Simulation summary

DFT-LDA gives lead (Pb) (space group Fd-3m, #227) (at 1.5 GPa) a volume of 37.7 Å3/atom. Experiment gives Pb (Fm-3m) at ambient pressure a volume of 30.33 Å³/atom (diffraction).
DFT-LDA predicts that O1-nickel dioxide (space group P-3m1, #164) (-0.5% biaxial strain in the (0001) plane) has a volume of 8.9 Å3/atom.